First-principles data

Pt2Ni2GeSi3 in Pm, +1% biaxial strain in the (100) plane by DFT (PBE) => lattice parameter a 5.404 Å, b-axis length 3.537 Å, c 6.002 Å, calculated density 9.618 g/cm^3, ⟨d$_{NN}$⟩ 2.359 Å, min. Pt–1NN distance 2.375 Å
Heusler LaAg$_{2}$In by DFT (r2SCAN) => lattice parameter a 7.201 Å, calculated density 8.351 g/cm^3, ⟨d$_{NN}$⟩ 3.118 Å, min. In–1NN distance 3.118 Å, d$_{max}$ from In to its first coordination shell 3.118 Å; vs observed: a = 7.156 Å (diffraction)
trigonal ordered Cd$_{0.5}$Hg$_{0.5}$Se$_{0.5}$Te$_{0.5}$ in P3m1, no. 156, uniaxially strained by -1.5% along [0001] by DFT (PBEsol) => lattice parameter a 4.482 Å, c 7.191 Å, calculated density 6.898 g/cm^3, ⟨d$_{NN}$⟩ 2.693 Å, min. Hg–1NN distance 2.657 Å, d$_{max}$ from Hg to its first coordination shell 2.777 Å
monoclinic AuCu$_{2}$AsSe$_{3}$S in Cm, no. 8, uniaxially strained by +1.5% along [001] by DFT (PBE) => lattice parameter a 8.101 Å, b-axis length 7.962 Å, c 5.657 Å, calculated density 6.080 g/cm^3, ⟨d$_{NN}$⟩ 2.374 Å, min. S–1NN distance 2.277 Å
orthorhombic TiNbSi$_{4}$ in Amm2, no. 38 by DFT (PBEsol) => lattice parameter a 3.575 Å, b-axis length 3.523 Å, c 13.59 Å, calculated density 4.910 g/cm^3, ⟨d$_{NN}$⟩ 2.502 Å
rhombohedral ordered AlP$_{0.5}$As$_{0.5}$ in R3m, no. 160, uniaxially strained by -1.5% along [0001] by DFT (PBE) => lattice parameter a 3.984 Å, c 19.16 Å, calculated density 3.023 g/cm^3, ⟨d$_{NN}$⟩ 2.399 Å, min. Al–1NN distance 2.368 Å, d$_{max}$ from Al to its first coordination shell 2.457 Å
hexagonal strontium digallide in P6/mmm, no. 191, uniaxially strained by +0.8% along [1$\bar{1}$00] by DFT (PBEsol) => lattice parameter a 4.340 Å, c 4.702 Å, calculated density 4.941 g/cm^3, ⟨d$_{NN}$⟩ 2.806 Å, min. Ga–1NN distance 2.497 Å, d$_{max}$ from Ga to its first coordination shell 2.505 Å; vs observed: unstrained SrGa2 (AlB2 type, P6/mmm): a = 4.344, c = 4.732 Å
orthorhombic KBiHf$_{2}$O$_{6}$ in Amm2, no. 38, under an applied pressure of 5 GPa by DFT (PBEsol) => lattice parameter a 8.156 Å, b-axis length 5.697 Å, c 5.808 Å, calculated density 8.628 g/cm^3, ⟨d$_{NN}$⟩ 2.113 Å, min. Hf–1NN distance 1.996 Å
hexagonal AlBNP in P$\bar{6}$m2, no. 187 by PBE+D3(BJ) => lattice parameter a 3.161 Å, c 6.477 Å, calculated density 2.453 g/cm^3, ⟨d$_{NN}$⟩ 1.825 Å, min. N–1NN distance 1.825 Å, d$_{max}$ from N to its first coordination shell 1.825 Å
GeSn2N4 in Pm, at 4 GPa by DFT (PBEsol) => lattice parameter a 8.345 Å, b-axis length 3.275 Å, c 8.302 Å, calculated density 6.091 g/cm^3, ⟨d$_{NN}$⟩ 1.927 Å, min. Sn–1NN distance 1.987 Å
tetragonal InTlSe$_{2}$ in I4/mcm, no. 140 by DFT (LDA) => lattice parameter a 7.558 Å, c 6.925 Å, calculated density 8.012 g/cm^3, ⟨d$_{NN}$⟩ 2.856 Å, min. In–1NN distance 3.233 Å, d$_{max}$ from In to its first coordination shell 3.779 Å; vs observed: a = 8.064, c = 6.833 Å (diffraction), density 7.18 g/cm³ (tetragonal, single crystal, 293 K)
tetragonal Gd$_{2}$Ru$_{5}$In$_{9}$ in I4/mmm, no. 139 by PBE+U => lattice parameter a 6.666 Å, c 14.43 Å
tetragonal Hf$_{2}$Au in I4/mmm, no. 139 by DFT (PBE) => lattice parameter a 3.246 Å, c 11.70 Å, calculated density 14.93 g/cm^3, ⟨d$_{NN}$⟩ 2.979 Å, min. Au–1NN distance 2.979 Å, d$_{max}$ from Au to its first coordination shell 3.246 Å; vs observed: a = 3.231, c = 11.606 Å (C11b)
monoclinic scandia in C2/m, no. 12, uniaxially strained by -1.2% along [001] by DFT (r2SCAN) => lattice parameter a 11.91 Å, b-axis length 3.170 Å, c 6.696 Å, calculated density 3.800 g/cm^3, ⟨d$_{NN}$⟩ 2.036 Å, min. Sc–1NN distance 2.006 Å; vs observed: unstrained Sc2O3 (Ia-3): density 3.88 g/cm³
CrB in Cmcm, +1% uniaxial strain along [010] by DFT (r2SCAN) => lattice parameter a 2.896 Å, b-axis length 7.872 Å, c 2.896 Å, calculated density 6.317 g/cm^3, ⟨d$_{NN}$⟩ 1.958 Å, min. B–1NN distance 1.771 Å; vs observed: CrB (Cmcm): a = 2.972, b = 7.865, c = 2.93 Å (powder, X-ray diffraction, on the paper's own axes); unstrained CrB (orthorhombic, Cmcm): density 6.17 g/cm³
monoclinic MoTaAs$_{3}$ in C2/m, no. 12 by DFT (PBE) => lattice parameter a 13.49 Å, b-axis length 3.340 Å, c 9.773 Å, calculated density 9.093 g/cm^3, ⟨d$_{NN}$⟩ 2.562 Å, interaxial angle β in the conventional cell 123.7 deg
beta-Si3N4 in P63/m, at 9 GPa by DFT (PBEsol) => lattice parameter a 7.536 Å, c 2.880 Å, calculated density 3.289 g/cm^3, ⟨d$_{NN}$⟩ 1.717 Å, min. Si–1NN distance 1.715 Å, d$_{max}$ from Si to its first coordination shell 1.723 Å; vs observed: Si3N4 (β (hP14), P63/m) at ambient pressure: a = 7.608, c = 2.911 Å; Si3N4 (β, P63/m) at ambient pressure: density 3.1 g/cm³ (ceramic, hot-pressed)
AgPb$_{4}$O$_{4}$Cl, 2D form by DFT (PBE) => lattice parameter a 8.321 Å, ⟨d$_{NN}$⟩ 2.308 Å, thickness excluding van der Waals radii 5.907 Å, min. Cl–1NN distance 2.479 Å, d$_{max}$ from Cl to its first coordination shell 2.479 Å
CoNbS$_{4}$, 2D form, uniaxially strained by +0.5% along a shortest lattice vector by DFT (PBE) => lattice parameter a 3.382 Å, b-axis length 5.377 Å, ⟨d$_{NN}$⟩ 2.331 Å, thickness excluding van der Waals radii 3.058 Å, min. S–1NN distance 2.307 Å, d$_{max}$ from S to its first coordination shell 2.464 Å
trigonal InAl$_{5}$N$_{5}$Sb in P3m1, no. 156, (0001) biaxial strain, ε = -2% by DFT (PBEsol) => lattice parameter a 3.104 Å, c 18.92 Å, calculated density 4.646 g/cm^3, ⟨d$_{NN}$⟩ 1.979 Å, min. Sb–1NN distance 2.851 Å, d$_{max}$ from Sb to its first coordination shell 3.597 Å
orthorhombic ordered Sn$_{0.5}$Si$_{0.5}$O$_{2}$ in Cmmm, no. 65, under an applied pressure of 5 GPa by DFT (PBEsol) => lattice parameter a 6.234 Å, b-axis length 6.384 Å, c 2.941 Å, calculated density 5.980 g/cm^3, ⟨d$_{NN}$⟩ 1.827 Å, ⟨d⟩ from the Sn site to its 6 NNs 2.027 Å
tetragonal KNaNiF$_{4}$ in P4/mmm, no. 123 by PBE+U => lattice parameter a 4.011 Å, c 12.65 Å
wurtzite BeTe in P63mc, +0.75% biaxial strain in the (0001) plane by DFT (PBE) => lattice parameter a 4.021 Å, c 6.571 Å, calculated density 4.932 g/cm^3, ⟨d$_{NN}$⟩ 2.463 Å, min. Te–1NN distance 2.463 Å, d$_{max}$ from Te to its first coordination shell 2.463 Å; vs observed: unstrained BeTe (zincblende, F-43m): density 5.09 g/cm³ (calculated (X-ray) density)
rhombohedral La$_{4}$Y$_{2}$O$_{9}$ in R3, no. 146, (0001) biaxial strain, ε = +0.5% by DFT (PBEsol) => lattice parameter a 6.653 Å, c 17.77 Å, calculated density 6.417 g/cm^3, ⟨d$_{NN}$⟩ 2.327 Å, min. Y–1NN distance 2.216 Å, d$_{max}$ from Y to its first coordination shell 2.239 Å
trigonal HfMoCN in P3m1, no. 156, (0001) biaxial strain, ε = -3.6% by DFT (r2SCAN) => lattice parameter a 3.004 Å, c 5.698 Å, calculated density 11.21 g/cm^3, ⟨d$_{NN}$⟩ 2.202 Å, min. N–1NN distance 2.233 Å, d$_{max}$ from N to its first coordination shell 2.267 Å
monoclinic ordered Hf$_{0.5}$Zr$_{0.5}$O$_{2}$ in Pc, no. 7 by DFT (LDA) => lattice parameter a 5.014 Å, b-axis length 4.998 Å, c 5.196 Å, calculated density 8.510 g/cm^3, ⟨d$_{NN}$⟩ 2.052 Å, interaxial angle β in the conventional cell 90.16 deg
orthorhombic ScPb$_{2}$NbO$_{6}$ in Amm2, no. 38, (100) biaxial strain, ε = -3% by DFT (PBE) => lattice parameter a 8.283 Å, b-axis length 5.713 Å, c 5.843 Å, calculated density 7.787 g/cm^3, ⟨d$_{NN}$⟩ 2.044 Å, min. Sc–1NN distance 1.998 Å
K6Si2O7 in P21/c, at 8 GPa by DFT (r2SCAN) => lattice parameter a 6.135 Å, b-axis length 8.614 Å, c 10.33 Å, calculated density 2.981 g/cm^3, ⟨d$_{NN}$⟩ 1.994 Å, min. K–1NN distance 2.510 Å
MoSn2S6 in R-3, -0.5% uniaxial strain along [0001] by rev-vdW-DF2 => lattice parameter a 6.401 Å, c 16.43 Å, calculated density 4.492 g/cm^3, ⟨d$_{NN}$⟩ 2.467 Å, min. Sn–1NN distance 2.624 Å, d$_{max}$ from Sn to its first coordination shell 2.624 Å
monoclinic ordered Y$_{3}$In$_{0.5}$Al$_{0.5}$N$_{4}$ in C2/m, no. 12, uniaxially strained by +0.75% along [100] by DFT (PBEsol) => lattice parameter a 21.84 Å, b-axis length 3.377 Å, c 5.835 Å, calculated density 6.100 g/cm^3, ⟨d$_{NN}$⟩ 2.330 Å, min. Al–1NN distance 2.199 Å
orthorhombic ordered Cd$_{0.25}$Mg$_{0.25}$Zn$_{0.5}$Se$_{0.5}$Te$_{0.5}$ in Cmm2, no. 35 by DFT (r2SCAN) => lattice parameter a 8.527 Å, b-axis length 8.628 Å, c 6.120 Å, calculated density 5.021 g/cm^3, ⟨d$_{NN}$⟩ 2.572 Å
monoclinic Gd$_{2}$La$_{3}$Ir$_{2}$ in C2/c, no. 15 by PBE+U => lattice parameter a 16.74 Å, b-axis length 6.725 Å, c 7.398 Å, interaxial angle β in the conventional cell 96.60 deg